Cs₂Al₂P₂S (space group C2/m) by r2SCAN -> directional harmonic mean hole mass ⟨1/mh*⟩⁻¹ 0.673 mₑ
YSc₃Al₄Pb₄ (space group Cm), at the lattice parameters of YSc₃Al₄Ge₄ by HSE06 -> theoretical band gap 0.00 eV
beta-sodium azide by PBEsol -> average ε∞ 2.346, isotropically averaged refractive index n(λ → ∞) 1.532, birefringence (ne − no) 0.428; vs lab value: electronic permittivity 2.2, refractive index 1.38 (in the basal plane), size of the birefringence 0.36 (at 589 nm)
V₃B₄ (space group Immm), at the lattice parameters of Ti₃B₄ by r2SCAN -> mean nearest-neighbour distance 2.032 angstrom, average V-site bond length (first coordination sphere) 2.380 angstrom
SrCaLa₄In₂N₂ (space group I4/mmm) by OFR2 -> theoretical band gap 0.00 eV
K2YO6Br (space group Fm-3m) by vdW-DF-cx -> E_f -1.49 eV per atom
ceria (cerium dioxide) (space group Fm3̄m), biaxial ε∥ = +0.5%, (111) plane by PET-OMat-S+D3(BJ) (machine-learned potential) (remark: without LO-TO splitting) -> top zone-centre optical mode 426 cm⁻¹; vs lab value: unstrained CeO2 (cubic fluorite, Fm-3m): highest zone-centre phonon 464 cm⁻¹ (ceramic, 300 K, Raman scattering)
lutetium oxyselenide (Lu₂O₂Se) (space group P3̄m1) by PBEsol -> E_f -3.10 eV per atom